Simulation summary

Compound; Space group; System; experimental value; Theory; Remark; Result
HfW2VO8; P2/m, #10; -; -; MACE-MPA-0 (machine-learned potential); -; bulk modulus 172 GPa
Ag2PdSn; Pm, #6; -1% biaxial strain in the (100) plane; -; CHGNet 0.3.0 (machine-learned potential); doubtful: it relaxed to a cell whose proportions differ from the given one's by over 8%; volume 18.7 Å³/atom
TiO2; P42/nmc; on the lattice of ZrO2; unstrained TiO2 (phase not stated): band gap = 3.0 eV (bulk); HSE06 hybrid DFT; -; theoretical band gap 3.12 eV
SnGeSi; Cm, #8; +1.6% biaxial strain in the (100) plane; -; GFN1-xTB (tight binding); -; "energy relative to the unstrained cell 3.609 meV/atom; mean in-plane stress, positive in tension 1.409 GPa"
TiZrN2; P-6m2, #187; -; -; GGA-PBE; doubtful; mean Fermi velocity 4.222 10⁵ m/s
Rb2PdTe2; Immm, #71; +1.5% biaxial strain in the (001) plane; -; PET-OMat-S (machine-learned potential); -; "energy relative to the unstrained cell 2.881 meV/atom; mean in-plane stress, positive in tension 0.824 GPa"
PbSnCdSe3; I4mm, #107; -; -; RPBE; -; theoretical band gap 0.00 eV
CdNi2Zn7O10; P3m1; -; -; r2SCAN meta-GGA; -; net moment 0.00 μB/atom
Sr2AgGaO4; P4/mmm; +1.5% shear strain between [110] and [001]; -; GGA-PBE; -; "energy relative to the unstrained cell 0.159 meV/atom; shear stress 0.224 GPa"
Li3Bi; P63/mmc, #194; -0.8% uniaxial strain along [0001]; -; PBE+D3; -; hole mass (harmonic mean over directions) 0.247 m_e
SrHgO2; Pnma, #62; -; -; r2SCAN+D4; -; mean electron mass 0.38 m_e
MgBeTe4; P21/c, #14; -; -; PET-OMAD-S (machine-learned potential); -; "shear modulus (Hill average) 30.56 GPa; Young's modulus (Hill average) 76.28 GPa; Poisson's ratio (Hill average) 0.248; longitudinal speed of sound in a polycrystal 3.909 km/s; transverse speed of sound in a polycrystal 2.263 km/s; elastic Debye temperature 255.0 K"
orthorhombic PVO4; Cmcm, #63; spins alternating (001) planes; PVO4 (Cmcm): ordered moment = 0.8 μB (for V, at 2 K, by neutron diffraction, on a powder); r2SCAN meta-GGA; -; "largest spin moment on one atom 1.855 μB; energy relative to the ferromagnetic start -28.45 meV per V atom"
PbWS4; I41/a, #88; -; -; PET-OMAD-S (machine-learned potential); -; "shear modulus (Hill average) 12.28 GPa; Young's modulus (Hill average) 33.52 GPa; elastic constant C11 63.14 GPa; elastic constant C12 35.03 GPa; elastic constant C13 32.67 GPa; elastic constant C33 48.50 GPa"
ScZn3; P63/mmc, #194; -; -; GGA-PBEsol; -; theoretical band gap 0.00 eV
PtCu2; I4/mmm, #139; -; -; GGA-PBEsol; -; energy of formation -0.11 eV/atom